[HSE06@PBE] RbBe2BO3F2 (R32), -2% uniaxial strain along [0001]: calculated minimum direct band gap = 8.039 eV [observed: unstrained RbBe2BO3F2 (R32): optical gap 7.75 eV (UV absorption edge)]
[DFT-r2SCAN] ordered Si₀.₅Ge₀.₅ (P6̄m2, #187), biaxial ε∥ = -0.8%, (0001) plane: relative change in the (0001) interplanar spacing = 0.217 %
[PBE+D3(BJ)] Mo₂Se₈TaW (P3m1, #156), biaxial ε∥ = -1%, (0001) plane: D(E) averaged from about 0.4 eV below to about 0.4 eV above EF = 0.210 states/eV per atom, strain energy = 2.977 meV per atom, average in-plane stress (tensile positive) = -2.282 GPa
[DFT-PBE] Mg₄MnO₅ (R3̄m, #166), uniaxially strained by -0.8% along [0001]: cell length a = 3.039 Å, c = 37.02 Å, ρ_calc = 3.907 g/cm³, ⟨dNN⟩ = 2.134 Å, minimum first-shell distance around Mg = 2.117 Å, longest Mg–X distance (X = first-shell neighbor) = 2.134 Å
[GFN1-xTB (tight binding)] nevskite (BiSe): C44 = 24.90 GPa, ν_VRH = 0.353
[DFT-PBEsol] Ga₂Mo (P6₃/mmc, #194): V/N = 16.4 Å^3/atom
[SevenNet-l3i5 (machine-learned potential)] AlN₂OTa (C2/m, #12), biaxial ε∥ = +2.4%, (001) plane: strain energy = 16.79 meV per atom, average in-plane stress (tensile positive) = 9.004 GPa
[MACE-MPA-0 (machine-learned potential)] Cu₃Ni₂ (R3̄m, #166): V/N = 11.5 Å^3/atom